Calculated properties

triclinic Sc2Mo2BC2 (space group P1, triclinic) by HSE03 => density of states within about 0.4 eV of the Fermi level 0.382 states/eV per atom
GeHfO3 (space group R3m) by HSE06 => volume 13.9 Å³/atom
triclinic C17H22B10 (space group P-1, triclinic), under 1 GPa by HSE06+D3(BJ) => volume 8.4 Å³/atom; vs experimental value: C17H22B10 (P-1) at ambient pressure: volume 9.63 Å³/atom (293 K, diffraction)
monoclinic Sr5CaO6 (space group C2/m, monoclinic), (010) biaxial strain, ε = -3% by PBEsol => energy relative to the unstrained cell 19.67 meV/atom, mean in-plane stress, positive in tension -6.486 GPa
monoclinic KMn3O6 (space group C2/m, monoclinic) by PBEsol => net moment 0.80 μB/atom
rhombohedral P (space group R-3m, rhombohedral) by rev-vdW-DF2 => volume 18.1 Å³/atom; vs experimental value: P (Cmce): volume 19.03 Å³/atom (293 K, diffraction)
MnPtCu2 (space group P4/mmm), at 10 GPa by PBEsol+SOC => net moment 1.12 μB/atom
tetragonal MgPb4SSe4 (space group I4/m, tetragonal), (001) in-plane biaxial strain of +1%, no out-of-plane cell relaxation by r²SCAN => mean electron mass 0.23 m_e